{"formula": "orthorhombic ordered In0.25Ga0.75P0.5Sb0.5", "sg": "Cmm2, no. 35", "case": "uniaxial [100] strain of +1.5%", "xc": "DFT (r2SCAN)", "calculated electronic band gap [eV]": 0.2}
{"formula": "Nb5WCo4", "sg": "P4/mmm", "case": "+1.5% uniaxial strain along [001]", "xc": "hybrid DFT (HSE06)", "N(E) within ~0.2 eV of E_F [states/eV per atom]": 0.692, "strain-induced change in total energy [meV/atom]": 3.452, "uniaxial stress (+ tensile, − compressive) [GPa]": 4.946}
{"formula": "tetragonal Zn-Sn-Bi compound ZnSnBi2", "sg": "I-42d, no. 122", "xc": "PET-OMAD-S (machine-learned potential)", "compression modulus [GPa]": 39}
{"formula": "tetragonal Ta-Cr-Cu compound Ta2CrCu", "sg": "P4/mmm, no. 123", "xc": "DFT (PBEsol)", "compression modulus [GPa]": 217}
{"formula": "tetragonal barium ruthenium oxide (BaRuO4)", "sg": "I41/amd, no. 141", "case": "using the CaRuO4 cell parameters", "xc": "hybrid DFT (HSE06)", "mean NN distance [Å]": 1.836, "mean distance between the barium site and the 8 closest atoms [Å]": 2.508}
{"formula": "trigonal ordered CuCNSe0.5S0.5", "sg": "P3m1, no. 156", "xc": "HSE06+BSE", "optical reflectance for 589 nm light [%]": 17.42, "refractive index at 589 nm": 2.433}
{"formula": "6H-zinc sulfide", "lab value": "ZnS (4-layer polytype, P63mc): volume = 19.81 Å³/atom (diffraction)", "xc": "Stillinger-Weber (force field)", "V/N [Å³ per atom]": 20}
{"formula": "tetragonal strontium palladium zinc germanide (Sr2Pd4ZnGe3)", "sg": "P-4m2, no. 115", "xc": "DFT (r2SCAN)", "V/N [Å³ per atom]": 20}
{"formula": "monoclinic molybdenum carbide (Mo6C5)", "sg": "C2/m, no. 12", "case": "using the Nb6C5 cell parameters", "xc": "optB86b-vdW", "N(E) within ~0.4 eV of E_F [states/eV per atom]": 0.625}
{"formula": "monoclinic HfSi4C4Sn", "sg": "Cm, no. 8", "case": "(001) plane strained biaxially by -1.5%", "xc": "DFT (r2SCAN)", "V/N [Å³ per atom]": 14}
{"formula": "tetragonal Fe-Pd-Au compound FePd2Au", "sg": "P4/mmm, no. 123", "case": "magnetic ordering: 120° spiral", "xc": "DFT (PBEsol)", "magnetic moment [μ_B/atom]": 0.0}
{"formula": "monoclinic yttrium scandium oxide (YScO4)", "sg": "Cm, no. 8", "case": "ε_biax = +1% in the (001) plane, all other strains zero", "xc": "DFT (r2SCAN)", "calculated electronic band gap [eV]": 4.0}
{"formula": "tetragonal calcium iridium zinc silicide (Ca2Ir4ZnSi3)", "sg": "P-4m2, no. 115", "xc": "r2SCAN+rVV10", "N(E) within ~0.2 eV of E_F [states/eV per atom]": 0.300}
{"formula": "tetragonal copper gallium tin selenide (CuGaSnSe4)", "sg": "I-4, no. 82", "xc": "HSE03", "calculated minimum vertical band gap [eV]": 1.388}
{"formula": "cubic Hf-Fe-Cd compound HfFeCd4", "sg": "F-43m, no. 216", "case": "using the HfFeZn4 cell parameters", "xc": "PBEsol+DMFT", "largest long-lived d-shell local moment in the paramagnetic state [Bohr magnetons]": 0.000, "largest instantaneous d-shell moment m_inst [Bohr magnetons]": 1.728}
{"formula": "β-lithium nitride", "sg": "P63/mmc, no. 194", "case": "under +1.5% shear between [11-20] and [1-100]", "lab value": "unstrained Li3N (P6/mmm): band gap = 2.2 eV (300 K)", "xc": "hybrid DFT (HSE06)", "calculated electronic band gap [eV]": 2.3}